1. Rb2TeS in Pnma: r²SCAN+rVV10 K_0 17 GPa
2. Ni2Ir in I4/mmm: r2SCAN average energy of a set of vacancies 1.57 eV
3. LiSrP in P63/mmc: r2SCAN volume 22.2 Å^3/atom
4. β-CdP2 (001): RPBE energy of carbon adsorption with the revised Perdew–Burke–Ernzerhof (RPBE) functional 4.13 eV
5. Zr2MoPd in P4/mmm: r2SCAN ΔH_f -0.41 eV per atom
6. Y5Sb3 in P63/mcm: r2SCAN ΔH_f -1.09 eV per atom [experiment: formation enthalpy = -888.4 kJ/mol (powder, high-temperature direct synthesis calorimetry)]
7. RbCO2F in P21/m: r2SCAN net spin moment 0.00 Bohr magnetons per atom
8. AuHf7O16 in P1: r2SCAN net spin moment 0.12 Bohr magnetons per atom